Simulation summary

At the DFT (r2SCAN) level, K3NaCr2O8 (P-3m1) (at 4.5 GPa) shows a volume of 14 Å³/atom. In the lab, K3NaCr2O8 (P-3m1) at ambient pressure shows a volume of 15.96 Å³/atom (diffraction).

According to DFT-LDA, monoclinic TaNS (P21/c) has a volume of 13 Å³/atom.

At the DFT-LDA level, trigonal Ta2N (P-31m) shows a volume of 13 Å³/atom.

According to DFT (PBEsol), orthorhombic IrSi has a volume of 14 Å³/atom. Measurements on IrSi (Pnma) find a volume of 13.99 Å³/atom (diffraction).

At the DFT (PBEsol) level, monoclinic AlSc2N3 (C2/m) (uniaxial strain ε = -4.5% along [100]) shows a volume of 10 Å³/atom.

According to PET-OMat-S (machine-learned potential), rutile-type MnF2 has a volume of 14 Å³/atom. Measurements on it find a volume of 13.11 Å³/atom (diffraction).

At the rVV10 level, SbBN2 (P-6m2) shows a volume of 13 Å³/atom.

According to DFT (PBE), orthorhombic Hf2SrPbO6 (Pmm2) has a volume of 15 Å³/atom.

At the GFN1-xTB (tight binding) level, trigonal PbSi5C6 (P3m1) shows a volume of 12 Å³/atom.

According to DFT (PBE), orthorhombic Ni2CoMn (Pmmm) has a volume of 11 Å³/atom.

According to SevenNet-0 (machine-learned potential), hexagonal TaS (P63/mmc) has a volume of 15 Å³/atom.

At the PBE+D3(BJ) level, B2 CdAg shows a volume of 18 Å³/atom. When it is measured, the volume is 18.46 Å³/atom (diffraction).

According to DFT (PBEsol), TaNbO5 (Cmcm) has a volume of 19 Å³/atom.

At the DFT (r2SCAN) level, monoclinic GeSi5N8 (Pm) (biaxial ε∥ = -1%, (001) plane) shows a volume of 11 Å³/atom.

According to DFT (PBE), monoclinic Al4Ga4N5P3 (Pm) (uniaxial strain ε = -0.75% along [001]) has a volume of 14 Å³/atom.

At the rigid-ion Morse (force field) level, cubic SnBaO3 (uniaxial strain ε = -0.75% along [110]) shows a volume of 14 Å³/atom. As measured, unstrained SnBaO3 (Pm-3m) has a volume of 13.87 Å³/atom (diffraction).

According to PET-OMAD-S (machine-learned potential), SnSi2Ge3 (P3m1) has a volume of 24 Å³/atom.

At the SevenNet-0 (machine-learned potential) level, Ge2HfZrO6 (P4/mmm) shows a volume of 14 Å³/atom.

At the DFT (r2SCAN) level, monoclinic Sc4O3S3 (P2/m) shows a volume of 16 Å³/atom.

According to EAM (force field), hexagonal AlCu (P-6m2) (uniaxial strain ε = -2.25% along [0001]) has a volume of 13 Å³/atom. Measurements on unstrained AlCu (C2/m) find a volume of 14.03 Å³/atom (diffraction).

According to DFT (PBE), rhombohedral Ga5P2As2Sb (R3m) (biaxial ε∥ = -1.6%, (10-10) plane) has a volume of 23 Å³/atom.

At the DFT (PBE) level, W2MoS9 (Cmmm) shows a volume of 28 Å³/atom.

At the SevenNet-l3i5 (machine-learned potential) level, YInGa2O6 (R3) shows a volume of 12 Å³/atom.

At the DFT-LDA level, CuZr (Cmcm) shows a volume of 16 Å³/atom.